Simulation summary

1. Mn3SnN (R-3m), (0001) in-plane biaxial strain of +0.5%: DFT (PBE) N(E) within ~0.4 eV of E_F 0.670 states/eV per atom, maximum spin magnetic moment on a single atom 2.674 Bohr magnetons, strain-induced change in total energy 0.388 meV per atom, mean in-plane stress σ_∥ (positive = tensile) 1.247 GPa; vs expt.: unstrained Mn3SnN (T1 tetragonal (c/a > 1)): ordered moment 3.5 μB (for Mn, Mn(III) site, approximate, preliminary data, neutron diffraction)
2. Ga3AlP3As (Cm), uniaxial [010] strain of +1.5%: r2SCAN+rVV10 average electron effective mass 0.35 m_0
3. t-hafnium(IV) oxide: DFT (PBEsol) V/N 11 Å3/atom; vs expt.: HfO2 (P21/c): volume 11.53 Å³/atom (diffraction)
4. anti-CdCl2-type Cs2O (R-3m), -2.25% biaxial strain in the (0001) plane: DFT (PBEsol) (0001) out-of-plane strain 2.392 %
5. TiPtSe4 (P2/m): PBE+D3(BJ) ρ 7.460 g/cc, mean nearest-neighbour distance 2.539 angstrom, a-axis length 5.648 angstrom, cell parameter along the b axis 3.644 angstrom, c-axis lattice parameter 6.047 angstrom, lattice parameter β (conventional cell) 91.64 °
6. TlCoAlF6 (P321): PBE+U heat of formation -2.8 eV atom⁻¹
7. ScBSb2 (P3m1): DFT (r2SCAN) V/N 23 Å3/atom
8. Zr3V2CN4 (R-3m): DFT (PBE) N(E) within ~0.2 eV of E_F 0.459 states/eV per atom
9. stannous sulfide (P63mc): r2SCAN+rVV10 (remark: doubtful: it relaxed to a cell whose proportions differ from the given one's by over 8%; without LO-TO splitting) highest phonon wavenumber at q = 0 (without LO–TO splitting) 303 cm^-1
10. hunchunite (Au2Pb): WC computed bandgap energy 0.0 eV; vs expt.: band gap 0 eV (a metal, no gap)
11. MnFe3B4 (Pm), (001) in-plane biaxial strain of +1%: DFT (PBEsol) N(E) within ~0.2 eV of E_F 0.614 states/eV per atom, spin polarization near E_F -68.55 %, maximum spin magnetic moment on a single atom 1.587 Bohr magnetons, strain-induced change in total energy 2.238 meV per atom, mean in-plane stress σ_∥ (positive = tensile) 4.671 GPa
12. dipotassium tritelluride (Pnma): DFT (PBEsol) a-axis length 16.08 angstrom, cell parameter along the b axis 10.19 angstrom, c-axis lattice parameter 4.456 angstrom, ρ 4.194 g/cc, mean nearest-neighbour distance 3.108 angstrom; vs expt.: a = 15.938, b = 10.097, c = 4.686 Å (diffraction, on the paper's own axes)
13. CsCl-type ruthenium monosilicide: DFT (PBEsol) (remark: doubtful) N(E) within ~0.2 eV of E_F 0.138 states/eV per atom
14. GeBi2STe3, two-dimensional (2D) nanosheet, in-plane uniaxial ε = +4.5%, ⊥ shortest lattice translation, other dimensions kept constant: DFT (LDA) (remark: doubtful: the gap is so narrow that the bands may be crossed or inverted) computed minimum direct band gap 0.306 eV
15. YV4Al8 (I4/mmm): DFT (PBE) a-axis length 9.095 angstrom, c-axis lattice parameter 5.230 angstrom
16. MnCoBi (Pnma): DFT (PBEsol) N(E) within ~0.4 eV of E_F 0.747 states/eV per atom, spin polarization near E_F -11.86 %, maximum spin magnetic moment on a single atom 3.361 Bohr magnetons